Computed values

At the GAM level, antiperovskite tetracobalt nitride (+1.5% biaxial strain in the (001) plane) shows a theoretical energy gap of 0.00 eV.

At the r2SCAN meta-GGA level, Pt$_{6}$Sr$_{2}$Si (C2/m, no. 12) (+3% uniaxial strain along [100]) shows an average volume per atom of 18.8 Å3/atom.

At the GGA-PBEsol level, Ba2CN2H2 (P-3m1) shows an average volume per atom of 20.1 Å3/atom.

At the vdW-DF-cx level, NbCa$_{2}$N$_{3}$ (C2/c, no. 15) shows a theoretical E$_{g}$^dir of 2.416 eV.

At the rev-vdW-DF2 level, CrCu$_{2}$Se$_{4}$ (I$\bar{4}$2m, no. 121) (+1% uniaxial strain along [001]) shows an average volume per atom of 22.0 Å3/atom.

At the r2SCAN+rVV10 level, B4N2PSb (Cm) shows a D(E) averaged from about 0.2 eV below to about 0.2 eV above E$_{F}$ of 0.132 states/eV per atom.

At the GGA-PBEsol level, TaSrH$_{7}$ (P2$_{1}$/m, no. 11) (at 6 GPa) (remark: doubtful: two programs disagree under PBEsol) shows an electron effective mass m* of 1.51 mₑ.

According to MACE-MPA-0 (machine-learned potential), NiRhTa$_{4}$ (I422, no. 97) has an average volume per atom of 16.5 Å3/atom.

When VN (Fm-3m) is measured, the volume is 8.82 Å³/atom (293 K, diffraction). According to r2SCAN meta-GGA, vanadium nitride (VN) (I4$_{1}$md, no. 109) has an average volume per atom of 8.5 Å3/atom.

At the r2SCAN+D3(BJ)-ATM level, AgTeS$_{2}$ (Pmn2$_{1}$, no. 31) (at 4 GPa) shows an average volume per atom of 21.8 Å3/atom.

According to PET-OMat-S (machine-learned potential), PbGe$_{3}$Te$_{4}$ (Pm, no. 6) has a total-energy difference E − E(ordered R3m) of -15.16 meV atom⁻¹.

At the DFT-LDA level, L21 GaCo$_{2}$Zr (+1% biaxial strain in the (001) plane) shows a total magnetic moment per atom of 0.18 μB/atom.

At the r2SCAN meta-GGA level, FeNaCs$_{2}$I$_{6}$ (P$\bar{3}$m1, no. 164) shows a theoretical energy gap of 0.79 eV.

At the r2SCAN+D3(BJ) level, Nb2TiSe6 (C2/m) shows a D(E) averaged from about 0.2 eV below to about 0.2 eV above E$_{F}$ of 0.543 states/eV per atom.

At the vdW-DF3-opt2 level, V$_{5}$Se$_{4}$ (I4/m, no. 87) shows a theoretical energy gap of 0.00 eV.

According to SG4, GaMnB (Cmmm, no. 65) has a D(E) averaged from about 0.2 eV below to about 0.2 eV above E$_{F}$ of 0.488 states/eV per atom.

According to PET-OMat-S (machine-learned potential), Al$_{2}$Ni$_{5}$Fe (I4/mmm, no. 139) has a formation energy of -0.37 eV/atom.

At the GGA-PBEsol level, Ga$_{4}$CuNi$_{5}$ (P4/mmm, no. 123) (-2.4% biaxial strain in the (001) plane) (remark: doubtful) shows an E(ε) − E(0) of 3.121 meV atom⁻¹.

At the HSE06@PBE level, AlGa$_{3}$Zn$_{2}$O$_{8}$ (R$\bar{3}$m, no. 166) (+1.8% shear strain between [1-100] and [0001]) shows a theoretical E$_{g}$^dir of 4.753 eV.

At the PET-OMat-S (machine-learned potential) level, Al$_{6}$RuNi$_{5}$ (Cmmm, no. 65) shows an average volume per atom of 12.3 Å3/atom.

According to r2SCAN meta-GGA, Al$_{3}$Se$_{2}$ (R$\bar{3}$m, no. 166) has a lattice parameter a of 3.709 angstrom, a c lattice constant of 24.96 angstrom, a calculated density of 4.002 g/cm³ and an average nearest-neighbor distance ⟨d$_{NN}$⟩ of 2.701 angstrom.

According to GGA-PBEsol, Ta$_{2}$Zr$_{4}$SiC$_{4}$ (C2/m, no. 12) (at 8 GPa) has a theoretical energy gap of 0.00 eV.

At the HSE06 hybrid DFT level, CuAuK$_{4}$AsP (Cm, no. 8) (at 2 GPa) shows a lattice parameter a of 7.481 angstrom, a b lattice parameter of 9.713 angstrom, a c lattice constant of 5.790 angstrom, a calculated density of 4.127 g/cm³, an average nearest-neighbor distance ⟨d$_{NN}$⟩ of 2.800 angstrom and a shortest K–X distance (X in the first shell) of 3.288 angstrom.

At the MACE-MPA-0 (machine-learned potential) level, Sb$_{3}$S$_{3}$O (P6$_{3}$/m, no. 176) (remark: without LO-TO splitting) shows a highest-frequency Γ mode without LO–TO splitting of 452 cm^-1.

According to r2SCAN meta-GGA, AgGe$_{2}$Te$_{3}$ (C2/c, no. 15) has a D(E) averaged from about 0.4 eV below to about 0.4 eV above E$_{F}$ of 0.427 states/eV per atom.

In the lab, Ni3Sn (P63/mmc) shows a band gap of 0 eV (a metal, no gap). At the HSE06 hybrid DFT level, L12 Ni$_{3}$Sn shows a theoretical energy gap of 0.00 eV.

At the HSE06 hybrid DFT level, GdCr2Ge2 (I4/mmm, No. 139) shows a D(E) averaged from about 0.2 eV below to about 0.2 eV above E$_{F}$ of 0.256 states/eV per atom, a spin polarisation of the electronic states near the Fermi level of -15.70 %, a Hill shear modulus of 58.15 GPa, an E$_{Hill}$ of 142.9 GPa, a largest local spin magnetic moment μ$_{spin}$ of 7.102 Bohr magnetons and a ν$_{VRH}$ of 0.229.

According to LAK, A15 Cr$_{3}$Ge (-4.5% biaxial strain in the (111) plane) has an E(ε) − E(0) of 78.24 meV atom⁻¹ and a mean in-plane normal stress in the tension-positive convention of -24.37 GPa.

As measured, SnV3 (cubic, Pm-3n) has a formation enthalpy of -66.9 kJ/mol, or -0.173 eV/atom (298 K). According to HSE06 hybrid DFT, D019 SnV$_{3}$ has a formation energy of -0.14 eV/atom.

According to r2SCAN meta-GGA, Cd$_{2}$SnPb$_{2}$Se$_{5}$ (I4mm, no. 107) has a D(E) averaged from about 0.2 eV below to about 0.2 eV above E$_{F}$ of 0.056 states/eV per atom.

According to r2SCAN meta-GGA, Bi$_{2}$MgBa$_{2}$ (Cmc2$_{1}$, no. 36) (-1.6% uniaxial strain along [010]) has a theoretical energy gap of 0.87 eV.

According to r2SCAN meta-GGA, Ba2Au6SiGe (P4mm) (at 4 GPa) has a lattice parameter a of 6.349 angstrom, a c lattice constant of 5.461 angstrom, a calculated density of 11.75 g/cm³, an average nearest-neighbor distance ⟨d$_{NN}$⟩ of 2.635 angstrom, a shortest Si–X distance (X in the first shell) of 2.418 angstrom and a maximum first-shell bond length around silicon of 2.481 angstrom.